Within DFT (r2SCAN), a (0001)-oriented Mg3NiAlMo6N12 surface [P312] is found to have a work function of 4.10 eV.
Within DFT (r2SCAN), LBO (LiB3O5) [Pna21] is found to have a mean atomic volume of 8.9 Å³ per atom. In experiments on it, the volume is 8.95 Å³/atom (223 K, diffraction).
Within r²SCAN+rVV10, platinum diphosphide (PtP2) [R-3m] is found to have a calculated electronic band gap of 0.00 eV.
Within r²SCAN+rVV10, a (010)-oriented Zn2SnSb2 surface [Cmcm] is found to have a surface energy γ of 0.55 J m-2.
Within DFT (r2SCAN), Mo2B2O9 [C2] is found to have a mean atomic volume of 13.2 Å³ per atom.
BiPt2O4 [I41/a] was studied in DFT (r2SCAN), where its mean atomic volume equals 12.7 Å³ per atom.
Within DFT (r2SCAN), BaMo2O6 [P4/m] is found to have a net magnetization of 0.00 μB per atom.
Within DFT (r2SCAN), Sr5Ru3 [Pmmm] is found to have a crystallographic density Dx of 4.47 g/cm3, an atomization energy per atom of 3.30 eV per atom and a N(EF) of 0.57 per eV per atom.
Within DFT (r2SCAN), a (0001)-oriented Be5B12 surface [R3m] is found to have a surface energy γ of 1.73 J m-2.
Within DFT (r2SCAN), Sr3RhO5 [P-1] (remark: the magnetic order is undecided) is found to have a largest local moment of 0.63 Bohr magnetons, a magnetization of 0.06 T, a magnitude of the spin polarization at the Fermi level of 92 % and a ferromagnetic stabilization energy relative to the lowest competing magnetic order of 1 meV per magnetic atom.
Within DFT (r2SCAN), Li6LaAs3 [P63mc] is found to have a formation energy per atom of -1.01 eV per atom.
Within r²SCAN+U, Co8(AsPO7)(P2O7)3 [P1] is found to have a mean atomic volume of 11.2 Å³ per atom.
PmScSiO5 [P4/nmm] was studied in DFT (r2SCAN), where its formation energy per atom equals -3.29 eV per atom.
Within r²SCAN+rVV10, GeTeSe [C2/c] is found to have a mean atomic volume of 30.6 Å³ per atom.
a (107)-oriented Mn2Co2Al3 surface [I4/mmm] was studied in DFT (r2SCAN), where its work function equals 4.69 eV.
Within DFT (r2SCAN), Ca3ZnO [Pm-3m] is found to have a mean atomic volume of 22.2 Å³ per atom.